crystal	symmetry	system	method	remark	result	experiment
Ba₄S₃O	C2/m, monoclinic	-	DFT-PBEsol	-	harmonic mean of the directional hole effective masses 0.526 m_0; isotropic shear modulus μ (Hill approximation) 18.69 GPa; Young's modulus E in the Hill approximation 49.51 GPa; isotropic Poisson ratio (VRH) 0.325; longitudinal sound velocity vl (polycrystalline) 3.838 km s⁻¹	-
Zn₃Cd₂MgSe₆	P3m1, trigonal	-	DFT-PBEsol	-	electron band mass 0.09 m_0	-
GaAl₃C₂O₂	Fmm2, orthorhombic	-0.8% strain applied along the [010] axis	DFT-r2SCAN	-	strain energy per atom 0.544 meV/atom; stress along the uniaxial loading direction (positive for tension) -1.919 GPa	-
TiCuGeSi	P4/nmm	-	DFT-r2SCAN	-	E_f -0.4 eV/atom	-
La2InGa	P4/mmm	-	DFT-HSE06	-	incompressibility 53 GPa	-
ZnCaP	C2/m, monoclinic	+2% strain applied along the [010] axis	DFT-PBEsol	-	calculated energy gap 0.6 eV	-
AlInN₂	Cm, monoclinic	-	DFT-r2SCAN	-	mean In-site bond distance (CN = 4) 2.136 angstrom	-
PdNi₅Ti₂	I4/mmm, tetragonal	-	DFT-r2SCAN	-	E_f -0.4 eV/atom	-
Al₂Cd₂Se₃Te₂	P3̄m1, trigonal	-	r2SCAN+D3(BJ)	doubtful: two programs disagree under rVV10	harmonic mean of the directional hole effective masses 0.692 m_0	-
Cr3Si-type RhNb₃	-	-	SG4	-	calculated energy gap 0.0 eV	band gap 0 eV (A15, a metal, no gap)
W2Mo	Fmmm	-	optB86b-vdW	-	density of states within about 0.2 eV of the Fermi energy 0.516 states/eV per atom; average band velocity magnitude at EF 7.581 10⁵ m/s	-
ZnPtScMg	F4̄3m, cubic	-	HISS	-	wavenumber of the lowest-lying optical phonon at the Brillouin zone centre (negative if imaginary) 85.11 cm^-1	-
Zn4LaCd	P4/mmm	-	DFT-HSE06	without LO-TO splitting	maximum zone-center phonon frequency (no LO-TO splitting) 143 cm^-1	-
Al₄GaAs₃Sb₂	R3m, rhombohedral	-	PET-OMat-S (machine-learned potential)	-	wavenumber of the lowest-lying optical phonon at the Brillouin zone centre (negative if imaginary) 37.76 cm^-1	-
InCu₄Mn	F4̄3m, cubic	-	DFT-PBEsol	-	wavenumber of the lowest-lying optical phonon at the Brillouin zone centre (negative if imaginary) 79.19 cm^-1	-
La2Rh	P-3m1	-	SOGGA	-	basal-plane ρλ 16.21 10⁻¹⁶ Ω m²; ρλ figure of merit for c-axis transport 13.84 10⁻¹⁶ Ω m²	-
InRhMn₂	F4̄3m, cubic	-	DFT-r2SCAN	not the ground state	density ρ 8.575 g/cm³; ⟨dNN⟩ 2.741 angstrom; a 6.331 angstrom; mean Rh-site bond distance (CN = 8) 2.741 angstrom	-
SnMoW₆	Pm3̄, cubic	-	PET-MAD-S 1.6 (machine-learned potential)	-	mean atomic volume 16 Å³ per atom	-
VYB₄	P6/mmm, hexagonal	-	DFT-PBEsol	-	E_f -0.7 eV/atom	-
Ag₂AcBSe₄	I222, orthorhombic	-	DFT-r2SCAN	-	E_f -0.9 eV/atom	-
Zn₂Pd₃Mg₃	Immm, orthorhombic	-	r2SCAN+rVV10	-	E_f -0.6 eV/atom	-
Ga2AlP2As	Cm	-	DFT (LDA)	-	longitudinal sound velocity vl (polycrystalline) 6.109 km s⁻¹; polycrystalline shear wave velocity 3.457 km s⁻¹; θD from the mean sound velocity 416.2 K	-
Al₂VZr	P4/mmm, tetragonal	fixed TiVAl₂ cell	DFT-PBEsol	-	phonon resistivity ρph parallel to c at T = 300 K 19.91 μΩ cm; electron-phonon coupling constant λ 0.498; mean free path of electrons at 300 K 6.499 nm	-
OsB2	P63/mmc	-	DFT (LDA)	-	mean atomic volume 9 Å³ per atom	OsB2 (Pmmn): volume 9.14 Å³/atom (diffraction)
Tl₂MgBaCl₆	R3̄, rhombohedral	fixed SrMgTl₂Cl₆ cell	DSH	-	calculated energy gap 6.4 eV	-
SnAlCuSe₄	I4̄, tetragonal	-	PET-OMAD-S (machine-learned potential)	without LO-TO splitting	maximum zone-center phonon frequency (no LO-TO splitting) 345 cm^-1	-
MgBeZn4S6	P3m1	-	DFT-r2SCAN	-	density ρ 3.509 g/cm³; ⟨dNN⟩ 2.285 angstrom; a 3.781 angstrom; lattice parameter c 18.62 angstrom; mean S-site bond distance (CN = 4) 2.321 angstrom	-
MgZn3SSe3	Cm	-	DFT-PBEsol	without LO-TO splitting	maximum zone-center phonon frequency (no LO-TO splitting) 338 cm^-1	-
chalcopyrite cadmium tin phosphide	-	-	HSE03	-	calculated lowest direct bandgap 0.995 eV	band gap 1.2 eV
NaScSSe	R3m, rhombohedral	-	PET-MAD-S 1.6 (machine-learned potential)	without LO-TO splitting	maximum zone-center phonon frequency (no LO-TO splitting) 329 cm^-1	-
Ti₂HfS₆	R3̄, rhombohedral	fixed HfZr₂S₆ cell	r2SCAN+D3(BJ)	doubtful	⟨dNN⟩ 2.435 angstrom	-
tetragonal GaMn₃	-	+2% strain applied along the [001] axis	DFT-PBEsol	-	mean atomic volume 12 Å³ per atom	-